Simulation summary

PBEsol run on FeCo₄Pd₅PtCu (Pm) finished: volume = 13 Å³/atom
PBEsol run on Co7Cu2Ag (Amm2) finished: volume = 11 Å³/atom
PET-MAD-S 1.6 (machine-learned potential) run on La₄PTe₃ (C2/m) finished: volume = 32 Å³/atom
rev-vdW-DF2 run on CdO (Fm3̄m) finished: volume = 13 Å³/atom; vs experiment: volume = 12.94 Å³/atom (diffraction)